{"compound": "SiC", "space_group": "Pbam", "method": "DD-RSH-CAM", "theoretical band gap [eV]": 3.6, "measured": "SiC (phase not stated): band gap 3.0 eV (298 K)"}
{"compound": "Ag4CdSi2Te7", "space_group": "C2", "method": "HSE", "theoretical band gap [eV]": 1.2}
{"compound": "Cs8TlPb6BiO12", "space_group": "R3", "method": "HSE", "theoretical band gap [eV]": 2.2}
{"compound": "Cu2ZnI4", "space_group": "I-42m", "method": "DD-r2SCANH with spin-orbit coupling", "theoretical band gap [eV]": 3.4, "measured": "Cu2ZnI4 (I-42m): band gap 3.1 eV (film, optical absorption)"}
{"compound": "K2CdSnTe4", "space_group": "I-4", "method": "r²SCAN", "theoretical band gap [eV]": 1.5}
{"compound": "rutile GeO2", "system": "start: r²SCAN", "method": "GW (G₀W₀@r2SCAN)", "theoretical band gap [eV]": 4.5, "measured": "band gap 4.68 eV (rutile)"}
{"compound": "Ca2Fe2N3", "space_group": "C2/m", "method": "HSE", "theoretical band gap [eV]": 1.4}
{"compound": "Cs3In2As3", "space_group": "C2/m", "method": "HSE", "theoretical band gap [eV]": 1.4}
{"compound": "Ge2SeS", "space_group": "P21/m", "method": "HSE", "theoretical band gap [eV]": 1.4, "measured": "Ge2SeS (alloy, Pnma): band gap 1.38 eV (polarised absorption and photoreflectance)"}
{"compound": "MgBe2O3", "space_group": "Imm2", "method": "HSE", "theoretical band gap [eV]": 6.9}
{"compound": "Mg8Se2S13", "space_group": "R3", "method": "HSE", "theoretical band gap [eV]": 3.1}
{"compound": "Hf6Ti3Ta3WAl8", "space_group": "Cmm2", "method": "GGA-PBEsol", "theoretical band gap [eV]": 0.0}